ordered Cd0.5Hg0.5Se (P3m1), (0001)-plane biaxial strain: -1% by r2SCAN+D4 (remark: doubtful: the gap is so narrow that the bands may be crossed or inverted) → theoretical direct band gap 0.095 eV
WMoTe4, sheet, -1.6% biaxial strain in its plane by DFT-PBE → average distance from each atom to its closest neighbor 2.721 Å, z_max − z_min of the atomic positions 3.663 Å, distance from molybdenum to the closest atom in its first coordination shell 2.720 Å, distance from Mo to its farthest first-shell neighbor 2.722 Å
Pt3Zn3AlSn (Amm2), P = 3 GPa by DFT-PBE → cell volume per atom 15.6 Å³ per atom
antifluorite dipotassium telluride, P = 2 GPa by DFT-r2SCAN → cell volume per atom 41.0 Å³ per atom [measured: K2Te (Fm-3m) at ambient pressure: volume 45.15 Å³/atom (diffraction)]
LaAg2 (P6/mmm) by rev-vdW-DF2 → electronic density of states near the Fermi level (within about 0.2 eV) 0.908 states/eV per atom, average band velocity magnitude at E_F 4.188 10⁵ m/s
ordered W0.75Mo0.25Te2 (Pmm2) by rev-vdW-DF2 → theoretical electronic band gap 0.67 eV
TiMoN (I-4m2) by DFT-r2SCAN → calculated density 7.322 g/cc, average distance from each atom to its closest neighbor 2.092 Å, unit cell dimension a 4.246 Å, c-axis length 7.942 Å, mean distance between the titanium site and the 3 closest atoms 2.114 Å
Ba2HfTiO6 (Pmm2), P = 3 GPa by PET-OMAD-S (machine-learned potential) → cell volume per atom 13.3 Å³ per atom